DFT results

| crystal | symmetry | experiment | method | remark | result |
|---|---|---|---|---|---|
| Magnéli phase V₅O₉ | P1̄ | a = 5.47 Å (four-circle X-ray diffraction, on the paper's own axes) | optB88-vdW | - | cell length a 5.486 Å; b-axis length 7.027 Å; unit-cell parameter c 8.382 Å; unit cell angle ∠(b, c) 69.28 degrees; crystallographic angle β 75.20 degrees; interaxial angle gamma 70.90 degrees |
| Au (gold) | Fm3̄m | a = 4.078 Å (fcc) | DFT (LDA) | - | cell length a 4.047 Å |
| clinopyroxene calcium magnesium disilicate | - | a = 9.743, b = 8.923, c = 5.251 Å (on the paper's own axes) | revPBE | - | cell length a 9.991 Å; b-axis length 9.136 Å; unit-cell parameter c 5.383 Å; crystallographic angle β 106.94 degrees |
| MoOCl₂ (molybdenum oxide dichloride) | C2/m | a = 12.721, b = 3.755, c = 6.524 Å (monoclinic NbOCl2-type layered, on the paper's own axes) | DFT (LDA) | - | cell length a 12.416 Å; b-axis length 3.731 Å; unit-cell parameter c 6.414 Å; crystallographic angle β 105.83 degrees |
| inverse Heusler Fe2CoSi | F-43m | a = 5.64 Å (polycrystal, 295 K, powder X-ray diffraction) | hybrid DFT (HSE06) | - | cell length a 5.718 Å |
| Ba₄Ru₃O₁₀ | Cmce | a = 5.774 Å (single crystal, 300 K, single-crystal X-ray diffraction, on the paper's own axes) | hybrid DFT (HSE06) | - | cell length a 5.774 Å; b-axis length 13.216 Å; unit-cell parameter c 13.060 Å |
| α-quartz-type gallium(III) arsenate | P3₁21 | a = 4.993, c = 11.366 Å (293 K, diffraction) | B3LYP | - | cell length a 5.153 Å; unit-cell parameter c 11.594 Å |
| Zn₂MoO₄(TeO₃) | P2₁ | - | DFT (r2SCAN) | - | cell length a 5.163 Å; b-axis length 8.430 Å; unit-cell parameter c 7.267 Å; crystallographic angle β 99.53 degrees |
| trirutile-type magnesium ditantalate | - | a = 4.713, c = 9.187 Å (trirutile) | DFT (LDA) | - | cell length a 4.683 Å; unit-cell parameter c 9.103 Å |
| åkermanite (dicalcium magnesium disilicate) | - | a = 7.835, c = 5.01 Å (akermanite, single crystal, X-ray diffraction) | r2SCAN+D3 | - | cell length a 7.790 Å; unit-cell parameter c 4.961 Å |
| wurtzite zinc monoxide | P6₃mc | a = 3.25, c = 5.206 Å (wurtzite, powder, biosynthesised at pH 12, crystallite size about 15 nm, X-ray diffraction) | DFT (r2SCAN) | - | cell length a 3.240 Å; unit-cell parameter c 5.215 Å |
| TlTaS3 | Pnma | a = 9.228, b = 3.503, c = 14.209 Å (diffraction, on the paper's own axes) | r2SCANh | - | cell length a 9.347 Å; b-axis length 3.518 Å; unit-cell parameter c 14.448 Å |
| CrF₃ (chromic fluoride) | R3̄c | a = 4.989, c = 13.219 Å (VF3 type) | vdW-DF2 | - | cell length a 5.055 Å; unit-cell parameter c 13.522 Å |
| skutterudite LaOs₄Sb₁₂ | - | a = 9.303 Å (filled skutterudite) | vdW-DF3-opt2 | - | cell length a 9.380 Å |
| NaH3Se2O6 | P21/c | - | r2SCAN0 | - | cell length a 5.783 Å; b-axis length 4.858 Å; unit-cell parameter c 11.497 Å; crystallographic angle β 118.16 degrees |
| β-brass (CuZn) | Pm-3m | a = 2.94 Å (β-brass, CsCl type, 298 K) | revTPSS | - | cell length a 2.901 Å |
| C | Fd-3m | a = 3.567 Å (diamond, 298 K, recovered after high-pressure laser heating, powder XRD) | MS2 | - | cell length a 3.551 Å |
| NbCo₃ | P6₃mc | - | AM05 | - | cell length a 4.642 Å; unit-cell parameter c 15.186 Å |
| ferroelectric lithium metaniobate | R3c | a = 5.147, c = 13.856 Å (trigonal, distorted ilmenite type, single crystal) | r2SCAN+D3 | - | cell length a 5.111 Å; unit-cell parameter c 13.831 Å |
| half-Heusler ErPdBi | - | a = 6.595 Å (300 K, powder X-ray diffraction) | AM05 | - | cell length a 6.584 Å |
| antifluorite sodium monoxide | - | a = 5.56 Å (fcc, 298 K) | vdW-DF2 | - | cell length a 5.596 Å |
| Pb₇Bi₄Se₁₃ | C2/m | a = 13.991, b = 4.262, c = 23.432 Å (300 K, on the paper's own axes) | r2SCAN-L | - | cell length a 14.226 Å; b-axis length 4.267 Å; unit-cell parameter c 23.943 Å; crystallographic angle β 96.78 degrees |
| Cs3Bi2I6Cl3 | P-3m1 | a = 8.244, c = 10.034 Å (trigonal layered <111> halide perovskite, 300 K, synchrotron powder XRD refinement) | B3LYP | it relaxed far from the starting structure | cell length a 8.565 Å; unit-cell parameter c 10.973 Å |
| Na3Si17 | Fd-3m | a = 14.712 Å (clathrate-II, 300 K, synchrotron powder XRD) | rev-vdW-DF2 | - | cell length a 14.762 Å |
| rock-salt strontium monoselenide | - | a = 6.243 Å (NaCl type, 298 K) | BEEF-vdW | - | cell length a 6.343 Å |
| LiBaF3 | Pm-3m | a = 3.995 Å (perovskite) | revPBE | - | cell length a 4.099 Å |
| rock-salt germanium(II) telluride | - | a = 6.01 Å (rocksalt) | BLYP | - | cell length a 6.203 Å |
| Ag2MoI4O14 | C2/c | - | hybrid DFT (HSE06) | - | cell length a 12.659 Å; b-axis length 5.804 Å; unit-cell parameter c 17.768 Å; crystallographic angle β 98.94 degrees |
| NaCl-type ytterbium(II) sulfide | - | a = 5.677 Å | PBE+D3 | - | cell length a 5.491 Å |
| B11 TiAu | P4/nmm | a = 3.33 Å (TiCu type (B11), room-temperature phase) | vdW-DF3-opt2 | - | cell length a 3.325 Å; unit-cell parameter c 6.050 Å |
| D024 TiPd₃ | P6₃/mmc | a = 5.48, c = 8.96 Å (D0_24) | vdW-DF-cx | - | cell length a 5.480 Å; unit-cell parameter c 8.950 Å |
| GaF3 | R-3c | a = 5, c = 12.97 Å (VF3 type) | vdW-DF-cx | - | cell length a 4.931 Å; unit-cell parameter c 13.230 Å |